[PET-OMat-S (machine-learned potential)] HfNiGe in F-43m: lowest Γ-point phonon frequency excluding acoustic modes (imaginary reported as negative) = 191.3 cm^-1
[DFT (PBEsol)] TiSiC2 in P-4m2: elastic-constant Debye temperature T_D = 591.4 K
[PET-OMAD-S (machine-learned potential)] magnesite (magnesium carbonate): cell volume per atom = 9.3 Å³ per atom [experiment: volume 9.29 Å³/atom (diffraction)]
[revPBE+D3(BJ)] AlB2-type lutetium diboride: bulk modulus = 188 GPa
[DFT (PBEsol)] BaSn2Sb2 in P-3m1: DOS near E_F (about ±0.2 eV) = 0.633 states/eV per atom, elastic modulus C11 = 43.74 GPa, elastic modulus C12 = 53.21 GPa, elastic modulus C13 = 19.16 GPa, elastic modulus C33 = 44.69 GPa, elastic modulus C44 = 11.52 GPa
[DFT (PBEsol)] TaV2 Laves phase in Fd-3m, biaxially strained by +3% in the (001) plane: c-axis resistivity scaling figure of merit (ρ_0λ) = 9.071 10⁻¹⁶ Ω m², energy difference ΔE with respect to the unstrained lattice = 16.73 meV atom⁻¹, avg. in-plane stress (+ = tension) = 6.505 GPa
[HSE03] 2H-AgGaO2 in P63/mmc: calculated band gap = 1.86 eV [experiment: AgGaO2 (α, delafossite, R-3m): band gap 2.38 eV]
[r2SCAN meta-GGA] Cu3SbTe4 in P-43m: DOS near E_F (about ±0.2 eV) = 0.510 states/eV per atom
[BLYP] platinum in Fm-3m: elastic modulus C44 = 34.48 GPa, orientationally averaged unscreened plasma frequency = 7.890 eV, orientation-averaged ρλ product = 3.847 10⁻¹⁶ Ω m², Poisson's ratio (Voigt–Reuss–Hill average) = 0.424, longitudinal sound velocity v_l (polycrystalline) = 3.527 km/s, v_t (polycrystal) = 1.279 km/s [experiment: C44 73.4 GPa (single crystal, 300 K, inelastic X-ray scattering), plasma energy 5.15 eV (fcc, optical), Poisson's ratio 0.39 (298 K, annealed), longitudinal speed of sound 3.96 km/s (polycrystal, 293 K), transverse speed of sound 1.76 km/s]
[DFT (PBEsol)] TaW2Cu in F-43m: Hill shear modulus = 58.93 GPa, E_Hill = 163.9 GPa, elastic modulus C11 = 279.6 GPa, elastic modulus C12 = 233.6 GPa, elastic modulus C44 = 108.3 GPa, Poisson's ratio (Voigt–Reuss–Hill average) = 0.390
[DFT-LDA] D022 TaNi3: enthalpy of formation = -0.40 eV per atom
[DFT-LDA] face-centered cubic lead: cell volume per atom = 28.8 Å³ per atom [experiment: volume 30.32 Å³/atom (diffraction)]